Task: estimate the r2SCAN meta-GGA result for GaBeGd [P-6m2].
Answer: mass density 6.94 g/cm³, signed distance to the hull of all other phases (positive above) 85 meV atom⁻¹, cohesive energy Ec 3.99 eV per atom and DOS at the Fermi level 0.38 per eV per atom

Task: estimate the DFT (PBE) result for Ba(IO3)2 [C2/c] (no spin).
Answer: formation energy from the elements -1.1 eV per atom
As measured, Ba(IO3)2 (C2/c) has a formation enthalpy of -1027 kJ/mol (compiled standard thermochemical table).

Task: estimate the r2SCAN meta-GGA result for TlLa3As [P6_3/mmc].
Answer: mass density 7.50 g/cm³, cohesive energy Ec 4.23 eV per atom and DOS at the Fermi level 0.612 per eV per atom

Q: What does HSE06 hybrid DFT give for TlCuHfSe3 [Cmcm]?
A: The theoretical E_gap is 1.3 eV.

Q: What does r2SCAN meta-GGA give for Na2CoFe2O5 [Cc]?
A: The total magnetic moment per atom is 0.0 μB per atom.

Task: estimate the r2SCAN meta-GGA result for MnCuBi2O6 [P2_1/c].
Answer: total magnetic moment per atom 0.2 μB per atom

Task: estimate the HSE06 hybrid DFT result for ZnCdMg4N4 [I2_12_12_1].
Answer: theoretical E_gap 1.6 eV

Task: estimate the r2SCAN+rVV10 result for Au2Hg3S4 [Pban].
Answer: modulus of rigidity (G) 8 GPa and E-modulus 21 GPa

Q: What does r2SCAN+rVV10 give for Cs2CaBr4 [I4/mmm]?
A: The mass density is 3.68 g/cm³, the signed distance to the hull of all other phases (positive above) is 8 meV atom⁻¹ and the cohesive energy Ec is 3.58 eV per atom.

Task: estimate the r2SCAN meta-GGA result for SnNiFe6 [R-3m].
Answer: theoretical E_gap 0.0 eV

Q: What does HSE06 hybrid DFT give for CuIn5Te8 [C2]?
A: The theoretical Eg^dir is 0.97 eV and the theoretical SOC-corrected band gap is 0.78 eV.
Experiment gives CuIn5Te8 (alloy, I-42m) a band gap of 0.94 eV (UV-vis absorption).

Q: What does HSE06 hybrid DFT give for PdMgO3 [R-3]?
A: The theoretical Eg^dir is 3.46 eV.

Task: estimate the r2SCAN+rVV10 result for tungsten(III) fluoride [P6_3/mcm] (spin polarisation off).
Answer: volume 14 A^3/atom

Task: estimate the r2SCAN meta-GGA result for NiCoLiSi [F-43m] (spin polarisation off).
Answer: mass density 6.30 g/cm³, cohesive energy Ec 4.30 eV per atom and DOS at the Fermi level 0.428 per eV per atom

Q: What does HSEsol give for Al2LiNaSe4 [I-4]?
A: The volume is 25 A^3/atom.

Task: estimate the r2SCAN meta-GGA result for Cs3AsF6 [C2/m].
Answer: formation energy from the elements -2.6 eV per atom